Simulation summary

Compound & Symmetry & Case & Functional & Result & experiment \\
\hline
Li8VO6 & R-3, #148 & +2% biaxial strain in the (0001) plane & PBE & cell length a 5.475 Å; cell parameter along the c axis 14.78 Å; density ρ 2.628 g/cm3; average nearest-neighbour interatomic distance 1.951 Å; shortest Li nearest-neighbour distance 1.916 Å; d_max from Li to its first coordination shell 2.510 Å & - \\
LiNi2P & P-3c1 & - & PBE & cell length a 6.731 Å; cell parameter along the c axis 6.747 Å & - \\
SrV2P4O14 & P-1, #2 & +0.75% uniaxial strain along [010] & PBEsol & cell length a 4.806 Å; b 7.176 Å; cell parameter along the c axis 7.795 Å; density ρ 3.476 g/cm3; average nearest-neighbour interatomic distance 1.616 Å; shortest V nearest-neighbour distance 1.930 Å & - \\
HfZr2NbSe8 & R3m, #160 & at 4 GPa & PBEsol & cell length a 4.848 Å; cell parameter along the c axis 34.76 Å; density ρ 7.646 g/cm3; average nearest-neighbour interatomic distance 2.627 Å; Nb-site bond length averaged over the 8 nearest neighbours 2.748 Å & - \\
BiPd & Cmc21 & +1.6% biaxial strain in the (100) plane & PBEsol & cell length a 8.565 Å; b 7.312 Å; cell parameter along the c axis 10.76 Å; density ρ 12.44 g/cm3; average nearest-neighbour interatomic distance 2.843 Å; shortest Bi nearest-neighbour distance 2.836 Å & BiPd (Cmc21): a = 8.707, b = 7.203, c = 10.662 Å (diffraction, on the paper's own axes); unstrained BiPd (sobolevskite, P63/mmc): density 11.88 g/cm³ (X-ray density) \\
MgCdSn2O6 & R3, #146 & at 2.5 GPa & PBEsol & cell length a 5.377 Å; cell parameter along the c axis 14.29 Å; density ρ 6.545 g/cm3; average nearest-neighbour interatomic distance 2.062 Å; shortest O nearest-neighbour distance 2.040 Å; d_max from O to its first coordination shell 2.190 Å & - \\
ZrFe4Al8 & I4/mmm, #139 & no spin & PBEsol & cell length a 8.471 Å; cell parameter along the c axis 4.927 Å; density ρ 4.982 g/cm3; average nearest-neighbour interatomic distance 2.523 Å & ZrFe4Al8 (I4/mmm): a = 8.631, c = 5.015 Å \\
MgFeO2 & R-3m, #166 & +1.6% biaxial strain in the (0001) plane & PBEsol & cell length a 3.002 Å; cell parameter along the c axis 14.83 Å; density ρ 4.827 g/cm3; average nearest-neighbour interatomic distance 2.113 Å; shortest Mg nearest-neighbour distance 2.096 Å; d_max from Mg to its first coordination shell 2.096 Å & - \\
W3MoGeSi7 & Cm, #8 & +1.2% biaxial strain in the (001) plane & r2SCAN & cell length a 8.586 Å; b 3.265 Å; cell parameter along the c axis 12.42 Å; density ρ 9.141 g/cm3; average nearest-neighbour interatomic distance 2.606 Å; shortest Ge nearest-neighbour distance 2.618 Å & - \\
YGaAl6N8 & C2/m, #12 & - & PBEsol & cell length a 9.304 Å; b 4.331 Å; cell parameter along the c axis 8.310 Å; density ρ 4.791 g/cm3; average nearest-neighbour interatomic distance 1.993 Å; lattice angle β of the conventional cell 116.4 ° & - \\
germanium carbide & R-3m, #166 & at 3 GPa & PBE+D3(BJ) & cell length a 3.216 Å; density ρ 4.929 g/cm3; average nearest-neighbour interatomic distance 1.857 Å; shortest Ge nearest-neighbour distance 1.857 Å; d_max from Ge to its first coordination shell 1.857 Å; ΔV/V0 -7.957 % & - \\
SrMnSbF & P4/nmm, #129 & +3% uniaxial strain along [001] & PBEsol & cell length a 4.170 Å; cell parameter along the c axis 9.648 Å; density ρ 5.609 g/cm3; average nearest-neighbour interatomic distance 2.576 Å; shortest Mn nearest-neighbour distance 2.660 Å; d_max from Mn to its first coordination shell 2.948 Å & - \\
BaLaGaO4 & I4mm, #107 & - & PBE & cell length a 3.971 Å; cell parameter along the c axis 13.00 Å; density ρ 6.642 g/cm3; average nearest-neighbour interatomic distance 2.182 Å; shortest O nearest-neighbour distance 1.989 Å & - \\
BiVO4 & Cmmm & - & PBEsol & cell length a 6.980 Å; b 7.037 Å; cell parameter along the c axis 3.097 Å; density ρ 7.071 g/cm3; average nearest-neighbour interatomic distance 1.942 Å & BiVO4 (pucherite, Pbcn): density 6.69 g/cm³ \\
Ti3CoPd2Ge3 & Amm2 & - & PBE & cell length a 3.736 Å; b 11.45 Å; cell parameter along the c axis 6.381 Å; density ρ 7.703 g/cm3; average nearest-neighbour interatomic distance 2.495 Å; shortest Ti nearest-neighbour distance 2.646 Å & - \\
Cs2KHoCl6 & Fm-3m, #225 & - & PBEsol & cell length a 11.06 Å; density ρ 3.346 g/cm3; average nearest-neighbour interatomic distance 2.892 Å & a = 11.116 Å (elpasolite (cubic K2NaAlF6 type), powder X-ray diffraction) \\